Compound; Symmetry; Case; measured; Theory; Remark; Magnetization M [μB/atom]
barium iron niobate; P4/mmm; -; -; DFT-PBEsol; not the ground state; 0.39
BiDyPd; F-43m; -; -; DFT-PBE; not the ground state; 1.59
BaFeO3; P63/mmc; -; BaFeO3 (cubic perovskite, Pm-3m): saturation moment per atom = 0.7 μB (powder, in a saturating field, magnetisation); DFT-r2SCAN; -; 0.40
SnTe4V; P3m1; -; -; r²SCAN+rVV10; -; 0.27
Co3Cu3Fe2; P4mm; (001)-plane biaxial strain: +3.6%; -; DFT-r2SCAN; -; 1.40
CsF6HgMnRb; P42/mmc; -; -; PBE+U; -; 0.50
ReS4W; P-6m2; -; -; DFT-PBE; -; 0.08
strontium manganite; P63/mmc; ↑↓↑↓ spin stacking of (0001) planes; -; DFT-PBE; -; 0.00
manganese telluride; Fm-3m; ↑↓↑↓ spin stacking of (001) planes; -; PW91; -; 0.00
Co2CuMnNi2Pt2; P4/mmm; -; -; DFT-r2SCAN; -; 1.16
CrSe2V; C2/m; (001)-plane biaxial strain: +2%; -; DFT-PBE; -; 0.00
ε-cobalt; P4132; -; Co (P63/mmc): saturation moment per atom = 1.7 μB (bulk); DFT (LDA); -; 1.56
bcc iron; -; -; saturation moment per atom = 2.2 μB (bcc); DFT-PBEsol; -; 2.10
Co2FeAl; Fm-3m; -; saturation moment per atom = 1.175 μB (polycrystal, 10 K, M-H loop); DFT-PBEsol; -; 1.24
Co3Cu2; Immm; +1.6% uniaxial strain along [100]; -; DFT (LDA); -; 0.87
LaCr2Tl2Al8; Cmcm; -; -; DFT-PBE; -; 0.34
MgMn6Sn6; P6/mmm; -; -; DFT (LDA); -; 1.02
Bi2CrMn; P-3m1; in the unit cell of CrMnSb2; -; DFT-PBE; -; 1.44
CoMnO2; I41/amd; -; -; DFT-PBE; -; 1.70
In3FeO6; Pc; -; -; DFT-r2SCAN; -; 0.00
double perovskite barium iron molybdate; Fm-3m; at a pressure of 1.5 GPa; Ba2FeMoO6 (Fm-3m) at ambient pressure: saturation moment per atom = 0.37 μB (polycrystal, 8 K, SQUID magnetometry); DFT-PBE; -; 0.40
AlFeMnNi; F-43m; -; -; revPBE; -; 1.00
Co4Si4VZr; C2/m; -; -; optB86b-vdW; -; 0.04
Cl6Na2Re; R-3; -; -; optB86b-vdW; not the ground state; 0.33